Calculated properties

| crystal | space group | system | experimental value | theory | remark | result |
|---|---|---|---|---|---|---|
| ZrGa2 | Cmmm | (010) surface, 13.0 Å film | - | PBE | - | average nearest-neighbor distance 2.806 Å; extent of the slab's atomic coordinates along the surface normal 10.99 Å; minimum interatomic distance 2.761 Å |
| massicot (PbO) | - | sheet, layer count 2 | bulk PbO (P4/nmm): smallest direct gap 2.84 eV (300 K, optical absorption) | HSE06@PBE | - | calculated lowest direct bandgap 3.559 eV |
| PbSb$_2$Te$_4$ | R-3m, no. 166 | sheet, layer count 2 | - | LDA | - | calculated band gap 0.42 eV |
| gamma-MoC | P-6m2 | (11-20) surface, 4.3 Å film | - | PET-OMat-S (machine-learned potential) | - | surface energy 3.45 J/m² |
| CuAu-ordered GaSb$_{0.5}$As$_{0.5}$ | - | - | - | PBEsol | doubtful | Voigt-Reuss-Hill Poisson ratio ν$_{VRH}$ 0.254 |
| ZrTiSi4 | Amm2 | - | - | LDA | - | atomic volume 14.9 Å3/atom |
| Ge3Si | Cm | neutral Si vacancy (site 1 of 3), 36-atom cell | - | HSEsol | - | maximum local spin moment 0.000 Bohr magnetons |
| fcc Al | - | (0 0 1)-oriented surface, film thickness 18.1 Å | bulk Al (Fm-3m): band gap 0 eV (a metal, no gap) | LDA | - | calculated band gap 0.00 eV |
| Li$_2$NbBiO$_6$ | R-3, no. 148 | (11-20)-oriented surface, film thickness 10.5 Å | - | LDA | doubtful: it includes the strain energy of another functional's geometry | surface energy 1.28 J/m² |
| Ga$_2$Al$_2$SbAs$_3$ | Pm, no. 6 | - | - | r2SCAN | doubtful: it includes the strain energy of another functional's geometry | enthalpy of formation -0.44 eV atom⁻¹ |
| LiGaTe2 | R3m | - | - | PBEsol | - | unit-cell edge length a 4.338 Å; unit-cell parameter c 21.40 Å |
| rammelsbergite (NiAs$_2$) | - | - | volume 16.29 Å³/atom (diffraction) | PET-OMat-S (machine-learned potential) | - | atomic volume 16.6 Å3/atom |
| Ti$_4$Al$_2$CN | P-3m1, no. 164 | - | - | optB88-vdW | - | D(E) averaged from about 0.4 eV below to about 0.4 eV above E$_F$ 0.429 states/eV per atom |
| Hf3ZrS8 | P1 | - | - | PBEsol | - | atomic volume 19.2 Å3/atom |
| Cs$_2$SiAsP | Ima2, no. 46 | neutral P on the Si site, 30-atom supercell | - | PBEsol | - | mean outward displacement of first-shell atoms from the defect site 0.019 Å; displacement d$_{max}$ of the most displaced host atom 0.152 Å |
| ScInAlN$_3$ | P3m1, no. 156 | (11-20)-oriented surface, film thickness 6.2 Å | - | PBEsol | - | average nearest-neighbor distance 2.011 Å; extent of the slab's atomic coordinates along the surface normal 4.876 Å; minimum interatomic distance 1.901 Å |
| InGa$_3$Te$_2$Se$_2$ | P3m1, no. 156 | - | - | SCAN | doubtful: it includes the strain energy of another functional's geometry | enthalpy of formation -0.47 eV atom⁻¹ |
| Fe$_2$CoO$_3$ | - | (001) film, thickness ≈ 13 Å | - | PBEsol | - | electron work function 4.04 eV |
| Ag$_4$Zn$_2$Si$_2$S$_5$O$_3$ | P1, no. 1 | - | - | PBEsol | - | directionally averaged hole effective mass (harmonic mean) 1.209 m_0; ΔH$_{mix}$ relative to Ag$_2$ZnSiO$_4$ (Pc) and Ag$_2$ZnSiS$_4$ (Pc) 6.315 meV atom⁻¹ |
| CSi$_3$ | P3m1, no. 156 | (11-20)-oriented surface, film thickness 11.8 Å | - | r2SCAN | - | electron work function 4.67 eV |
| Mo$_3$S$_4$Se$_2$ | - | neutral S vacancy (site 2 of 4) in a sheet, 27-atom supercell | - | PBEsol | - | electron affinity (EA) 4.63 eV |
| CdO | F-43m, no. 216 | - | - | PBEsol | - | unit-cell edge length a 5.066 Å |
| InVP₂I₂ | P6̄m2 | Te_I center, site fraction 1/8 | - | MACE-MPA-0 (machine-learned potential) | doubtful: it includes the strain energy of another functional's geometry | substitutional energy 0.45 eV |
| MnP$_2$GeSe$_6$ | - | neutral Se on the P site in a sheet, 30-atom supercell | - | HSE06 | doubtful | electron affinity (EA) 5.26 eV |
| WMoSi4 | C2/m | (100) surface, 15.7 Å film | - | PBEsol | - | surface energy 2.72 J/m² |
| TaWS3Te | P3m1 | - | - | rev-vdW-DF2 | - | enthalpy of formation -0.82 eV atom⁻¹ |
| Sb4S3Te3 | Cm | - | - | MACE-MPA-0+D3(BJ) (machine-learned potential) | - | atomic volume 27.6 Å3/atom |
| TaSiC$_2$ | P3m1, no. 156 | - | - | AM05 | - | D(E) averaged from about 0.4 eV below to about 0.4 eV above E$_F$ 0.286 states/eV per atom |
| ordered GaTe₀.₂₅Se₀.₂₅S₀.₅ | Cm | sheet, 1 ML | - | LDA | doubtful: it includes the strain energy of another functional's geometry | enthalpy of formation -0.51 eV atom⁻¹ |
| HfSi | P6$_3$/mmc, no. 194 | - | HfSi (Pnma): formation enthalpy -142 kJ/mol (298 K) | r2SCAN | doubtful: it includes the strain energy of another functional's geometry | enthalpy of formation -0.49 eV atom⁻¹ |
| Ta$_5$V | P2/m, no. 10 | - | - | rSCAN | - | calculated band gap 0.00 eV |
| ZrTiN | Cmmm, no. 65 | (1 0 0)-oriented surface, film thickness 6.9 Å | - | PET-MAD-S 1.6 (machine-learned potential) | - | surface energy 2.17 J/m² |